When Cu3NaO2 (space group R-3m, rhombohedral) is calculated with MACE-MPA-0 (machine-learned potential), the frequency of the lowest Γ-point optical mode (negative values denote imaginary frequencies) is 36.45 cm⁻¹.

We ran MACE-MPA-0 (machine-learned potential) on CoPt3Si8 (space group Cmmm, orthorhombic) (+3% [001] uniaxial strain, lateral dimensions fixed) and found that its E_strained − E_unstrained is 7.757 meV/atom and its stress along the uniaxial loading direction (positive for tension) is 5.301 GPa.

We ran DFT-LDA on BaHf2O6Sr (space group R3m, rhombohedral) and found that its average volume per atom is 13.8 A^3/atom.

We ran DFT (PBE) on Ti6AlN7 (space group C2/m) and found that its θD^el is 929.7 K.

When perovskite F3MnTl (+1.5% uniaxial deformation along [001]) is calculated with r2SCAN meta-GGA, the magnetic moment is 0.00 Bohr magnetons per atom.

When wurtzite InP (+0.8% uniaxial deformation along [1-100]) is calculated with Vashishta (force field) (remark: without LO-TO splitting), the highest optical phonon frequency at Γ is 356 cm⁻¹. In the lab, unstrained InP (zinc blende (B3), F-43m) shows a highest zone-centre phonon of 306.9 cm⁻¹ (confocal micro-Raman).

We ran DFT (PBEsol) on YScTa2O8 (space group P2) (-1.6% biaxial strain in the (001) plane) (remark: doubtful) and found that its hole effective mass (harmonic mean over directions) is 2.295 m_0.

We ran WC on Hf2N (space group P4_2/mnm, tetragonal) (+1% uniaxial deformation along [001]) and found that its density of states within about 0.2 eV of the Fermi energy is 0.433 states/eV per atom.

We ran DFT (PBE) on Nb4CP3 (space group P3m1) (remark: doubtful: it includes the strain energy of another functional's geometry) and found that its formation enthalpy is -0.72 eV/atom.

We ran PET-OMat-S (machine-learned potential) on PdNi9Al2 (space group P4/mmm) (-3% biaxial strain in the (001) plane) and found that its average volume per atom is 11.2 A^3/atom.

When LiBiSn2O6 (space group R3) (at 8 GPa) is calculated with HSE06@PBE, the calculated Eg is 3.36 eV.

When MnNi3 (space group Pm-3m) (+0.8% biaxial strain in the (110) plane) is calculated with DFT-LDA, the average volume per atom is 10.4 A^3/atom. When unstrained MnNi3 (Pm-3m) is measured, the volume is 11.60 Å³/atom (diffraction).

When CsCu3S2 (space group C2/m, monoclinic) is calculated with PBE+D4 (remark: doubtful: it includes the strain energy of another functional's geometry), the formation enthalpy is -0.48 eV/atom.

When HfSSe (space group P3m1) (+1.5% biaxial strain in the (0001) plane) is calculated with rev-vdW-DF2, the E_strained − E_unstrained is 4.888 meV/atom and the mean in-plane stress σ∥ (positive = tensile) is 2.160 GPa.

When Hf3N5V2 (space group Immm, orthorhombic) is calculated with LAK, the magnetic moment is 0.49 Bohr magnetons per atom.

We ran r2SCAN meta-GGA on CuInO (space group C2/c, monoclinic) (P = 2.5 GPa) and found that its longest O bond length in the first coordination shell is 1.821 Å and its volumetric strain is -4.778 %.

When AlInSb2 (space group P-4m2, tetragonal) (+1.5% uniaxial deformation along [001]) is calculated with SCAN, the calculated minimum direct band gap is 0.779 eV.

When Al2PdSi2 (space group P-3m1, trigonal) is calculated with DFT-LDA, the formation enthalpy is -0.10 eV/atom.

We ran GW (G0W0 from PBEsol) on AlGa3P4 (space group P-43m) (-2.4% biaxial strain in the (001) plane) and found that its calculated Eg is 1.79 eV.

We ran PBE+D3 on AuGa2Zn2 (space group Ccc2, orthorhombic) (under biaxial strain of -1.5% in the (010) plane) (remark: doubtful: the k-mesh, or the interpolation on it, may be too coarse) and found that its density of states within about 0.2 eV of the Fermi energy is 0.294 states/eV per atom.

We ran DFT (PBEsol) on Al3As2Sb (space group I-4m2) (on the lattice of Ga3As2Sb) and found that its average nearest-neighbor distance is 2.496 Å and its average of the 4 shortest interatomic distances from the Al site is 2.520 Å.

When FeO6SbV (space group P4_2nm, tetragonal) is calculated with PBE+U, the calculated k-mesh bandgap (can be wider than the actual bandgap, values under 0.1 eV given as 0) is 1.59 eV.

When BiLi2O6V (space group P4/m, tetragonal) is calculated with r2SCAN meta-GGA, the crystallographic density Dx is 5.527 g/cm³, the average nearest-neighbor distance is 1.989 Å, the a-axis lattice constant is 5.313 Å, the lattice constant c is 3.936 Å and the average of the 6 shortest interatomic distances from the V site is 1.893 Å.

We ran r2SCAN meta-GGA on 33R-CSi (space group R3m, rhombohedral) (+1.5% uniaxial deformation along [11-20]) and found that its lattice constant c is 82.98 Å, its crystallographic density Dx is 3.190 g/cm³, its average nearest-neighbor distance is 1.886 Å, its minimum first-shell coordination distance d_min of C is 1.885 Å, its longest C bond length in the first coordination shell is 1.899 Å and its mean ε_trans is -0.204 %. Experiment gives unstrained CSi (33R, R3m) a = 3.08, c = 83.1 Å. Experiment gives unstrained CSi (α (6H), P63mc) a density of 3.2 g/cm³.